DFT results

With r2SCAN, we obtain for a neutral La-on-Mg antisite defect in magnesium lanthanum germanide MgLa2Ge2 in P4/mbm, #127 (supercell of 30 atoms) an average outward movement of the atoms coordinating the defect site of 0.031 Å and a maximum host-atom displacement of 0.087 Å. With PBEsol, we obtain for Zr-site Nb in intermetallic Sc4ZrRh5 in P4/mmm, #123 (1 out of 4) a ΔE_sub of 1.2 eV. Calculations on Pd-site Mg in kotulskite (palladium monotelluride) (1 out of 16) with PET-OMat-S (machine-learned potential) yield a ΔE_sub of -0.5 eV. Calculations on a 2D slab of platinum tin vanadium selenide PtSnV2Se8 in C2/m, #12 (2-layer slab) with r2SCAN+D3(BJ) (remark: doubtful: the cells may differ in a second way, such as a distortion that only some of them made, so their differences needn't come from the stated change) yield a magnetic moment of 0.2 Bohr magnetons per atom. Calculations on Ca2Ir2Al3 in C2/m with PBEsol yield a volume per atom of 19 Å³/atom. Calculations on the (010) face of lanthanum yttrium scandium oxide LaYSc2O6 in Pmn21, #31 (11.5 Å thin film) with HISS+SOC yield a calculated energy band gap of 5.4 eV. Calculations on a neutral vacancy on the Mn sublattice in intermetallic MnCo2Ga3 in P4/mmm, #123 (supercell of 24 atoms) with r2SCAN (remark: doubtful) yield an average outward movement of the atoms coordinating the defect site of -0.026 Å and a maximum host-atom displacement of 0.043 Å. Calculations on the palladium gold antimonide Pd3AuSb8 in R-3, #148 with PBEsol yield a N(E) within ~0.4 eV of EF of 0.352 states/eV per atom. With r2SCAN, we obtain for Rb substituting for Sr in SrCuO2 in Cmcm (25% Rb) a lattice parameter a of 3.756 Å, a cell length b of 16.26 Å, a c-axis length of 3.872 Å, a mean distance between the dopant and its 7 nearest neighbours of 2.719 Å and a lattice volume change on a per-atom basis of 3.749 %. Calculations on Al-site Cd (site 1 of 2) in indium gallium aluminum antimonide In2Ga2Al3Sb7 in Imm2, #44 (1 out of 6) with r2SCAN+D4 (remark: doubtful: it includes the strain energy of another functional's geometry) yield a ΔE_sub of 0.7 eV. Calculations on intermetallic RhPt8Pd2 in C2/m, #12 with r2SCAN+D3(BJ)-ATM yield a formation energy per atom of 0.0 eV per atom. Calculations on Cd substituting for Al (site 2 of 2) in Ga2AlAs3 in R3 (1 in 4) with r2SCAN yield a calculated HOMO-LUMO energy gap ΔEHL of 0.000 eV. With WC, we obtain for K16BC15 in P2, #3 a largest local spin magnetic moment μ_spin of 0.550 Bohr magnetons. Calculations on Ga5PAs3Sb in Imm2 with r2SCAN+D3(BJ) yield a directional harmonic mean hole mass ⟨1/mh*⟩⁻¹ of 0.122 m₀. Calculations on the (11-20) face of copper iron antimonide CuFeSb in R3m, #160 (8.1 Å thin film) with SevenNet-l3i5 (machine-learned potential) yield a surface formation energy of 0.7 J/m^2. With optB86b-vdW, we obtain for the (110) face of beryllium cadmium oxide BeCdO2 in I-42d, #122 (8.2 Å thin film) a calculated Eg (direct) of 1.808 eV. Calculations on Ga2GeTe (110) in I-42d, #122 (8.4 Å thin film) with WC yield an electron affinity (EA) of 3.9 eV. With PBEsol, we obtain for N-site S (next to 4 Al, 1 Mo and 1 Zr) in zirconium aluminum molybdenum nitride ZrAlMoN3 in I4mm, #107 (with 6.67% sulfur) a N(E) within ~0.4 eV of EF of 0.384 states/eV per atom. Calculations on Y3CTe (110) in Cmcm, #63 (14.6 Å thin film) with LDA yield a work function φ of 3.2 eV. Calculations on In-site Ga in intermetallic LaPd9In2 in P4/mmm, #123 (1 out of 4) with TM yield a N(E) within ~0.4 eV of EF of 0.658 states/eV per atom. With PET-OMAD-S (machine-learned potential), we obtain for Zn6Se5Te in P31m, #157 a volume per atom of 23 Å³/atom. With r2SCAN, we obtain for P-site Se in NiAs-type aluminum phosphide (1 out of 18) a lattice parameter a of 3.593 Å, a c-axis length of 5.759 Å, a mean distance between the dopant and its 6 nearest neighbours of 2.653 Å and a lattice volume change on a per-atom basis of 1.030 %. Calculations on fcc iridium in Fm-3m, #225 with PBEsol yield a volume per atom of 14 Å³/atom. In experiments on it, the volume is 14.15 Å³/atom (diffraction). Calculations on intermetallic HfCoNiGa (110) in F-43m, #216 (6.3 Å thin film) with HSE06 yield a N(E) within ~0.2 eV of EF of 0.274 states/eV per atom, a spin polarisation near the Fermi level of 5.46 % and a largest local spin magnetic moment μ_spin of 1.721 Bohr magnetons. Calculations on intermetallic La3IrPt2 (100) in C2/m, #12 (20.6 Å thin film) with HSE06 yield a calculated energy band gap of 0.0 eV. Calculations on a neutral vacancy on the Pt sublattice (site 2 of 3) in lanthanum platinum indium silicide La2Pt4InSi3 in P-4m2, #115 (vs. pure elements, 30 atoms/cell) with BEEF-vdW (remark: doubtful: it includes the strain energy of another functional's geometry) yield an energy of formation of 1.9 eV. With r2SCAN, we obtain for a neutral vacancy on the Pd sublattice in intermetallic Y2PdGa in P21/m, #11 (supercell of 32 atoms) an average outward movement of the atoms coordinating the defect site of 0.028 Å and a maximum host-atom displacement of 0.117 Å. With r2SCAN, we obtain for intermetallic CoAgAl2 (11-20) in P-3m1, #164 (8.5 Å thin film) a work function φ of 4.2 eV. With WC, we obtain for intermetallic V5MnRu6 in Cmmm, #65 (remark: not the ground state) a N(E) within ~0.4 eV of EF of 1.167 states/eV per atom, a spin polarisation near the Fermi level of 8.55 % and a largest local spin magnetic moment μ_spin of 3.283 Bohr magnetons. With r2SCAN+SOC, we obtain for Cu-site Pt (next to 2 Cu and 4 Zn) in intermetallic Ba2Cu4Zn5 in C2/m, #12 (with 12.5% platinum) a N(E) within ~0.4 eV of EF of 0.436 states/eV per atom. With MS-PBEl, we obtain for the (10-10) face of cesium magnesium bromide (CsMgBr3) in P63/mmc, #194 (13.1 Å thin film) a surface formation energy of 0.1 J/m^2. With PET-OMAD-S (machine-learned potential), we obtain for the zirconium titanium silicide ZrTiSi in P4/nmm, #129 a bulk modulus of 123 GPa.